Computed values

Formula, Space group, System, Theory, Remark, Result, expt.
CdCl2-type MgCl2, -, "sheet, layer count 1", WC, -, hole effective mass (harmonic mean over directions) 0.928 m₀, -
AlGa2P2As, P3m1, -, PBE+SOC, -, hole effective mass (harmonic mean over directions) 0.245 m₀, -
ZnInSiN3, Cc, -, r2SCAN meta-GGA, -, hole effective mass (harmonic mean over directions) 0.813 m₀, -
ordered Cd0.25Mg0.75O, Amm2, -, RPBE+D3, -, hole effective mass (harmonic mean over directions) 1.343 m₀, -
AlIn2Sc3N6, C2/m, -, revPBE, doubtful, hole effective mass (harmonic mean over directions) 0.729 m₀, -
cristobalite-type GeO2, P4_12_12, -, r2SCAN meta-GGA, -, hole effective mass (harmonic mean over directions) 2.662 m₀, -
MgGeBr6, R3, "sheet, layer count 1", r2SCAN meta-GGA, doubtful, hole effective mass (harmonic mean over directions) 0.967 m₀, -
ordered Hf0.75Zr0.25O2, I-42m, -, DFT (PBE), doubtful, hole effective mass (harmonic mean over directions) 1.282 m₀, -
NbBiK2O6, Fm-3m, -, DFT (PBEsol), doubtful, hole effective mass (harmonic mean over directions) 1.410 m₀, -
PbMg2IBr5, Pm, -, PBE+D3(BJ), -, hole effective mass (harmonic mean over directions) 1.709 m₀; mixing enthalpy with respect to R3m PbMg2I6 and R3m PbMg2Br6 10.72 meV/atom, -
Sb2S3, R-3m, "sheet, 2 layers", PBE+D3(BJ), -, hole effective mass (harmonic mean over directions) 0.808 m₀, -
rock-salt NaBr, Fm-3m, -, revPBE, -, hole effective mass (harmonic mean over directions) 1.202 m₀; Hill shear modulus 9.74 GPa; VRH Young's modulus 24.31 GPa; elastic stiffness c11 30.10 GPa; elastic stiffness c12 9.02 GPa; elastic stiffness c44 9.25 GPa, "shear modulus = 11.6 GPa, Young's modulus = 28 GPa (cubic, polycrystal, 293 K), C11 = 38.7 GPa (rock-salt, single crystal, 293 K), C12 = 10.01 GPa (cubic, single crystal, 300 K), C44 = 10.7 GPa (4.2 K)"